DFT results

Compound & Space group & Case & Method & Remark & Result & observed \\
\hline
NaLaZr$_{2}$O$_{6}$ & Cm & - & SevenNet-0 (machine-learned potential) & without LO-TO splitting & highest Γ-point phonon frequency 744 cm-1 & - \\
Ga$_{2}$ScB$_{3}$N$_{6}$ & R3 & under 3 GPa pressure & r²SCANh & - & calculated minimum direct energy gap 2.401 eV & - \\
CaPbPt$_{3}$O$_{8}$ & R3m & +1.5% strain applied along the [11-20] axis & DFT-LDA & - & ⟨ε$_{⊥}$⟩ -0.595 % & - \\
wurtzite HgS & - & - & HSEsol & - & calculated minimum direct energy gap 0.335 eV & HgS (hexagonal, P3121): band gap = 2.0 eV (300 K) \\
GeSi2N4 & Pm & - & GGA-PBE & - & calculated band gap 3.39 eV & - \\
NaCuCl$_{2}$ & P4/mmm & - & GGA-PBE & - & volume per atom 19.5 Å3/atom & - \\
PdPtNi$_{2}$ & Cmmm & - & EAM (force field) & - & polycrystalline shear modulus in the Voigt-Reuss-Hill approximation 56.15 GPa; Hill Young's modulus E$_{H}$ 153.9 GPa; Poisson's ratio (Voigt–Reuss–Hill average) 0.371; aggregate compressional wave velocity V$_{P}$ 4.476 km s⁻¹; transverse acoustic velocity v$_{T}$ in polycrystalline form 2.029 km s⁻¹; elastic-constant Debye temperature T$_{D}$ 291.6 K & - \\
La$_{2}$YLuO$_{6}$ & P3m1 & under 1.5 GPa pressure & HSE06@PBE & - & calculated minimum direct energy gap 5.710 eV & - \\
LuYSc$_{2}$O$_{6}$ & P4/mmm & - & AM05 & - & effective mass of electrons 0.54 mₑ & - \\
K$_{2}$ZnO$_{2}$ & Immm & - & MACE-MPA-0 (machine-learned potential) & - & lowest zone-center optical phonon frequency (negative if imaginary) -124.4 cm-1 & - \\
Pd$_{5}$PtSn$_{2}$ & Pmm2 & under 2.5 GPa pressure & GGA-PBE & - & volume per atom 16.3 Å3/atom & - \\
Sc$_{2}$Se$_{2}$Te & I-4m2 & - & DFT-LDA & - & lowest zone-center optical phonon frequency (negative if imaginary) 29.78 cm-1 & - \\
Al4SbAs3 & P-43m & - & GGA-PBEsol & without LO-TO splitting & highest Γ-point phonon frequency 382 cm-1 & - \\
AlGa3N4 & P3m1 & - & GGA-PBEsol & without LO-TO splitting & highest Γ-point phonon frequency 756 cm-1 & - \\
moissanite-6H (SiC) & - & -1.5% strain applied along the [0001] axis & Tersoff (force field) & - & E$_{strained}$ − E$_{unstrained}$ 3.915 meV/atom; uniaxial stress (tension positive) -8.133 GPa & - \\
LiCuCl$_{2}$ & R-3m & under 9 GPa pressure & HSE06 hybrid DFT & - & calculated band gap 4.62 eV & - \\
GaGeSbTe$_{4}$ & I-4m2 & - & r²SCAN+rVV10 & doubtful: it includes the strain energy of another functional's geometry & formation enthalpy -0.01 eV per atom & - \\
Ti$_{3}$CoSi$_{4}$ & Pmmm & under 16 GPa pressure & GGA-PBE & - & theoretical density 5.247 g cm⁻³; average nearest-neighbor distance 2.559 Å; average Co-site bond length (12 nearest neighbors) 2.566 Å & - \\
fcc Ti & - & - & revPBE & - & bulk modulus K 103 GPa & Ti (P63/mmc): bulk modulus = 105.1 GPa (300 K) \\
Al$_{4}$AsN$_{3}$ & P-43m & - & PET-OMat-S (machine-learned potential) & - & formation enthalpy -0.84 eV per atom & - \\
Bi2Te3 & R-3m & - & CHGNet 0.3.0+D3(BJ) (machine-learned potential) & - & volume per atom 33.5 Å3/atom & volume = 33.95 Å³/atom (diffraction) \\
ordered Mg$_{0.75}$Zn$_{0.25}$Se & P3m1 & - & r2SCAN meta-GGA & - & formation enthalpy -1.30 eV per atom & - \\
nitratine (NaNO3) & R-3c & - & SevenNet-0 (machine-learned potential) & - & bulk modulus K 28 GPa & bulk modulus = 26.7 GPa \\
CoCuGeSi & Pmc2$_{1}$ & -1.2% strain applied along the [010] axis & PET-OMat-S (machine-learned potential) & - & E$_{strained}$ − E$_{unstrained}$ 0.522 meV/atom; uniaxial stress (tension positive) -1.040 GPa & - \\